Calculated properties

K<sub>2</sub>CdPb (No. 63) / HSE06 / calculated band gap 0.21 eV
LaAgO<sub>2</sub> (No. 166) / r2SCAN+rVV10 / V/N 19.2 A^3/atom
KMn3O6 (Cmcm) / r²SCAN / FM stabilisation energy against the most favourable competing order -39.3 meV per magnetic atom
CaLu<sub>2</sub>O<sub>4</sub> (No. 62) / r²SCAN / V/N 13.1 A^3/atom; vs experimental value: volume 13.29 Å³/atom (diffraction)